[PET-OMat-S (machine-learned potential)] PdTeI [P42/mmc], Se substituting for Te, 1 in 8: substitution energy = 0.2 eV
[DFT-PBEsol] Mg₃V₂O₈ [#166]: bulk modulus = 119 GPa
[BEEF-vdW] Hf₂ZnSi [#11] (remark: doubtful: it includes the strain energy of another functional's geometry): formation energy = -0.5 eV/atom
[DFT-HSE06] La₃Al₂ [#127], point defect Zr_{La} (6-fold site), 1 in 18: density of states within about 0.4 eV of the Fermi level = 0.901 states/eV per atom
[DFT-r2SCAN] Au₃Sn₄ [#12]: bulk modulus = 79 GPa
[DFT-r2SCAN] Sr2In3 [C2/m], Ag substituting for In (9-fold site), 1 in 18: lattice constant a = 11.06 Å, lattice constant b = 11.18 Å, lattice constant c = 5.209 Å, mean distance from the doped site to its 9 nearest neighbours = 3.304 Å, change in volume per atom = -0.931 %
[DD-r²SCANH] beta-MgMoO₄ [#12], point defect Sn_{Mo} (site 2 of 2), 1 in 4 (remark: doubtful): theoretical widest gap near the Fermi level = 3.793 eV [lab value: undoped MgMoO4 (C2/m): band gap 4.97 eV (single crystal, optical absorption edge)]
[DFT-HSE06] KAcSeTe [#160], point defect Bi_{Se}, 1 in 7: theoretical widest gap near the Fermi level = 1.149 eV, theoretical gap between filled and empty levels = 0.830 eV, net spin moment of the cell = 1 μB, largest spin moment on one atom = 0.356 μB
[DFT-r2SCAN] Fr₂ZnTe₂ [#15], neutral point defect v_{Zn}, 30-atom cell: net spin moment of the cell = 2 μB, largest spin moment on one atom = 0.264 μB
[DFT-r2SCAN] Hf₄ZrTiN₆ [#143], neutral point defect Nᵢ, 36-atom cell, from the pure elements: formation energy = 2.8 eV
[r²SCAN+rVV10] Fe₃Co₇ [#187]: density of states within about 0.4 eV of the Fermi level = 0.881 states/eV per atom, spin polarisation near the Fermi level = -71.00 %, largest spin moment on one atom = 2.852 μB
[DFT-r2SCAN] V₃NiO₈ [#5], neutral point defect Ni_{V} (site 1 of 2), 24-atom cell: density of states within about 0.4 eV of the Fermi level = 0.199 states/eV per atom, spin polarisation near the Fermi level = -99.47 %, net spin moment of the cell = 7.001 μB, largest spin moment on one atom = 1.893 μB
[DFT-HSE06] Pd₆Cu₂Ge [#12], point defect Bi_{Ge}, 1 in 4: substitution energy = 0.9 eV
[DFT-r2SCAN] Sc₂InAlN₄ (110) [#99], 8.9 Å film: surface energy = 1.0 J/m2
[DFT-r2SCAN] RuCuGa₂ [#123]: formation energy = -0.2 eV/atom
[EAM (force field)] AuAg (001) [#74], 14.2 Å film: surface energy = 1.0 J/m2